DFT results

[HSE06@PBE] BiSbSe2Te (space group Cm): calculated band-gap energy = 0.73 eV [experimental value: BiSbSe2Te (phase not stated): band gap = 0.3 eV (single crystal, approximate, bulk gap of topological insulator)]
[DFT (PBEsol)] Ag (space group Fm-3m, cubic): N(E) within ~0.4 eV of EF = 0.277 states/eV per atom, directionally averaged bare plasma frequency = 9.218 eV, (ρλ)_avg over directions = 8.346 10⁻¹⁶ Ω m² [experimental value: plasma energy = 9.2 eV (optical constants)]
[r2SCAN meta-GGA] YSi2TaO8 (space group I-4m2, tetragonal): calculated width of the largest electronic gap close to EF = 3.898 eV, calculated energy gap between occupied and unoccupied states = 3.898 eV
[rev-vdW-DF2] Hf4ZrN5 (hafnium zirconium nitride) (space group Immm, orthorhombic): N(E) within ~0.4 eV of EF = 0.295 states/eV per atom
[PBE+D3(BJ)] PAsO4 (space group Pnma): formation energy per atom = -1.78 eV atom⁻¹
[r2SCAN meta-GGA] MgZn4Se3Te2 (space group Cm): unit cell dimension a = 13.83 Å, unit cell dimension b = 4.181 Å, lattice parameter c = 10.24 Å, β angle of the conventional unit cell = 119.6 °
[DFT (PBE)] BiSeI (space group Pnma, orthorhombic): unit cell dimension a = 8.821 Å, unit cell dimension b = 4.254 Å, lattice parameter c = 12.08 Å [experimental value: a = 8.707, b = 4.22, c = 10.584 Å (on the paper's own axes)]
[PBE0] antifluorite K2O (space group Fm-3m, cubic), chlorine on the oxygen site, sublattice concentration 1/8 (remark: doubtful: the moment doesn't fit the electron count, so bands are partly filled on this k-mesh): calculated width of the largest electronic gap close to EF = 2.309 eV, calculated energy gap between occupied and unoccupied states = 0.000 eV, net spin magnetic moment per cell = 0.750 μB, maximum site-projected spin moment = 0.013 μB
[DFT-LDA] willemite-II Si3N4: average electron effective mass = 0.62 mₑ [experimental value: Si3N4 (amorphous): electron mass = 0.5 m_e (film, approximate value)]
[PBE0] Na6CuAgO4 (sodium copper silver oxide) (space group R-3, rhombohedral): calculated band-gap energy = 3.87 eV
[PBE+D3(BJ)] SnGeSSe3 (space group Pm, monoclinic), neutral antisite tin on the germanium sublattice (next to 1 S and 5 Se), 24-atom supercell, elemental reference states: E_form = -0.64 eV
[HSE03] Ni2TlS2, (101) film, about 7 Å thick: calculated band-gap energy = 0.00 eV